Simulation summary

[HSE06 hybrid DFT] ordered Sc0.5Al0.5N (Pna21), -2.25% (100) biaxial strain, out-of-plane dimension fixed: calculated smallest direct gap = 3.651 eV
[HSE06 hybrid DFT] ZnSiN2 (R3m), under biaxial strain of -3% in the (10-10) plane: calculated smallest direct gap = 1.884 eV
[HSE06 hybrid DFT] WMoS3Se (P3m1): calculated smallest direct gap = 1.514 eV
[DFT-LDA] SnC (P63mc): calculated smallest direct gap = 1.045 eV
[HSE06@PBE] La2YAl3O9 (Cmmm), under biaxial strain of +1.2% in the (001) plane: calculated smallest direct gap = 5.100 eV
[PBE+D3(BJ)] PbI2, two-dimensional crystal, strained -1% along both in-plane axes: calculated smallest direct gap = 2.991 eV
[PBE+D3(BJ)] CdZn2Te3 (P3m1): calculated smallest direct gap = 0.749 eV
[DFT (PBE)] ScBiO2S (I4mm): calculated smallest direct gap = 2.211 eV
[GW (G0W0@PBE)] half-Heusler TiCoSb, under biaxial strain of -2.4% in the (111) plane: calculated smallest direct gap = 2.030 eV
[GFN1-xTB (tight binding)] ordered Sn0.2Si0.8C (R3m), uniaxial [11-20] strain of +3%, laterally clamped: calculated smallest direct gap = 2.598 eV
[LAK] ordered Hf0.5Zr0.5O2 (P21/c): calculated smallest direct gap = 4.402 eV
[HSE06@PBE] Cs2Ba2Cl5Br (Cmmm): calculated smallest direct gap = 5.710 eV
[HSE06 hybrid DFT] zinc blende AlP: calculated smallest direct gap = 4.393 eV [experimental value: smallest direct gap 3.56 eV (300 K)]
[LAK] InAl4N5 (R3m), on the lattice of InGa4N5: calculated smallest direct gap = 1.791 eV [experimental value: Al0.8In0.2N (alloy, P63mc): band gap 4.44 eV (film, in the basal plane, 300 K, spectroscopic ellipsometry)]
[r²SCAN+rVV10] KSbO2 (C2/c): calculated smallest direct gap = 2.173 eV
[HSE06@PBE] CsCl-type RbCl, under biaxial strain of -2.4% in the (110) plane: calculated smallest direct gap = 6.603 eV [experimental value: unstrained RbCl (NaCl type, Fm-3m): band gap 8.2 eV]